Within SevenNet-l3i5 (machine-learned potential), rhombohedral zinc metastannate (R32, rhombohedral) ((0001) biaxial strain, ε = -2.4%) is found to have a volume of 12 Å³/atom. monoclinic GaAl3N4 (Pm, monoclinic) (Pm site ordering, fraction of unlike pairs = 42%) was studied in DFT-LDA, where its theoretical band gap equals 3.4 eV. Experiment gives Al0.75Ga0.25N (alloy, wurtzite, P63mc) a band gap of 5.25 eV (film, 300 K, deep-UV photoluminescence). Within RPBE, hexagonal AgCuN (P-6m2, hexagonal) (remark: doubtful: it includes the strain energy of another functional's geometry) is found to have an energy relative to the P63/mmc structure of -162.8 meV/atom. orthorhombic PtPdSn8 (C222, orthorhombic) (+1% uniaxial deformation along [100]) was studied in DFT (PBEsol), where its density of states within about 0.2 eV of the Fermi level equals 0.346 states/eV per atom, its energy relative to the unstrained cell equals 0.515 meV/atom and its uniaxial stress, positive in tension equals 0.893 GPa.